Computed values

orthorhombic Rb₂TaNbO₆ (space group Pmm2, no. 25) by LDA (remark: doubtful) → electron band mass 0.47 m_e
rhombohedral Hf₃ZrCN₃ (space group R3m, no. 160), +0.5% uniaxial strain along [0001] by PBEsol → calculated Eg 0.0 eV
In7N2P3As2 (space group Cm) by PBEsol → volume 23 Å³ per atom
monoclinic Zn₂GeSiN₄ (space group Pc, no. 7) by HSE06@PBE → calculated Eg 4.2 eV
Li2CuBi (space group Fm-3m), at 16 GPa by LDA → calculated Eg 0.0 eV
cubic Fe (space group Fm3̄m, no. 225) by MEAM (force field) → Hill-averaged shear modulus GH 42.90 GPa, Hill-averaged Young's modulus 118.8 GPa, ΔE vs. BCC 48.11 meV/atom [observed: Fe (Im-3m): Young's modulus 210 GPa (99% Fe); Fe (cubic): shear modulus 79.52 GPa (298 K)]
MoPtSe2Te2, sheet, on the lattice of ZrPtSe2Te2 by r2SCAN → D(E) averaged from about 0.2 eV below to about 0.2 eV above EF 0.326 states/eV per atom, spin polarisation of the electronic states near the Fermi level 93.58 %, largest on-site spin moment 1.856 μ_B
trigonal TiSnNbS₆ (space group P3m1, no. 156) by LDA (remark: doubtful: it includes the strain energy of another functional's geometry) → E_f -1.1 eV atom⁻¹
rhombohedral Al₂Te₃ (space group R3, no. 146) by HSE03 → calculated Eg (direct) 1.246 eV [observed: Al2Te3 (wurtzite, P63mc): optical gap 2.2 eV (300 K)]
NaAuC2N2 (space group R-3) by LAK → electron band mass 0.30 m_e
hexagonal SnSbF (space group P6̄m2, no. 187), at 8 GPa by PBE+D3(BJ) → D(E) averaged from about 0.2 eV below to about 0.2 eV above EF 0.415 states/eV per atom, average Fermi velocity 7.672 10⁵ m/s
rhombohedral MgRuP₂ (space group R3m, no. 160) by PET-MAD-S 1.6 (machine-learned potential) → lowest zone-center optical phonon frequency (negative if imaginary) 98.16 cm^-1
rhombohedral CaHfAs₂ (space group R3̄m, no. 166) by MACE-MPA-0 (machine-learned potential) → E_f -1.1 eV atom⁻¹
tetragonal CaRuO₃ (space group I4/mcm, no. 140) by PBEsol → D(E) averaged from about 0.2 eV below to about 0.2 eV above EF 0.619 states/eV per atom, spin polarisation of the electronic states near the Fermi level -28.73 %, largest on-site spin moment 0.891 μ_B
Li3SbO4 (space group I4/mmm) by vdW-DF-cx → calculated Eg (direct) 1.712 eV
rhombohedral HgZnSe₂ (space group R3m, no. 160) by LDA → volume 25 Å³ per atom
cubic Ba₂SnRuO₆ (space group Fm3̄m, no. 225) by PBEsol → elastic constant C44 82.56 GPa, largest on-site spin moment 1.084 μ_B, Poisson's ratio from the Hill-averaged bulk and shear moduli 0.255, polycrystalline longitudinal elastic wave velocity vl 6.159 km/s, transverse acoustic velocity vT in polycrystalline form 3.532 km/s, θD^el 492.4 K
rhombohedral CaSc₂HfO₆ (space group R32, no. 155) by vdW-DF-cx → calculated Eg (direct) 2.944 eV
tetragonal Tl₂ClI (space group P4/mmm, no. 123) by MACE-MPA-0 (machine-learned potential) → bulk elastic modulus 15 GPa
tetragonal YLuV₂O₈ (space group I4̄m2, no. 119), +1% biaxial strain in the (001) plane by PBE → elastic strain energy 1.686 meV/atom, ⟨σ∥⟩ (tension positive) 2.212 GPa
rhombohedral C (space group R3̄m, no. 166) by GFN1-xTB (tight binding) → volume 9 Å³ per atom [observed: C (Fd-3m): volume 5.67 Å³/atom (283 K, diffraction)]
tetragonal AgGaTe₂ (space group I4̄2d, no. 122) by GLLB-SC → hole conductivity effective mass (directional harmonic mean) 0.141 m_e
monoclinic InGaAl₄N₆ (space group Cm, no. 8), -2.25% uniaxial strain along [010] by PBEsol (remark: doubtful) → hole conductivity effective mass (directional harmonic mean) 1.223 m_e
hexagonal LiCe₂ZnIn₂ (space group P6̄m2, no. 187) by PET-OMat-S (machine-learned potential) → elastic constant C44 33.70 GPa, Poisson's ratio from the Hill-averaged bulk and shear moduli 0.249, polycrystalline longitudinal elastic wave velocity vl 3.569 km/s, transverse acoustic velocity vT in polycrystalline form 2.064 km/s, θD^el 237.6 K
cubic MoSi (space group P2₁3, no. 198) by PBEsol → D(E) averaged from about 0.2 eV below to about 0.2 eV above EF 0.668 states/eV per atom
SnZn3Hf4O12 (space group Im-3) by mBJ → electron band mass 1.09 m_e
trigonal AlBSb₂ (space group P3m1, no. 156) by PET-OMat-S (machine-learned potential) → volume 24 Å³ per atom
tetragonal BaFe₂As₂, +2% uniaxial strain along [110] by PET-OMat-S (machine-learned potential) → volume 20 Å³ per atom [observed: unstrained BaFe2As2 (I4/mmm): volume 20.43 Å³/atom (293 K, diffraction)]
tetragonal NiSn₃P₄ (space group I4̄2m, no. 121), at 4 GPa by PET-OMat-S (machine-learned potential) → volume 22 Å³ per atom
orthorhombic NbWMo₂S₈ (space group Pmm2, no. 25) by r²SCAN+D3(BJ) → D(E) averaged from about 0.4 eV below to about 0.4 eV above EF 0.211 states/eV per atom
orthorhombic TiVSi₂ (space group Immm, no. 71), +2% uniaxial strain along [001] by MACE-MPA-0 (machine-learned potential) → elastic strain energy 2.187 meV/atom, applied uniaxial stress (σ > 0 for tension) 2.481 GPa
rhombohedral Bi₂RuFeO₆ (space group R3, no. 146) by PBE → unit-cell edge length a 5.664 Å, c 13.84 Å, calculated density 8.691 g/cm^3, mean nearest-neighbour distance 2.087 Å, d_min(Fe–first shell) 1.981 Å, largest Fe–ligand distance in the first coordination shell 2.180 Å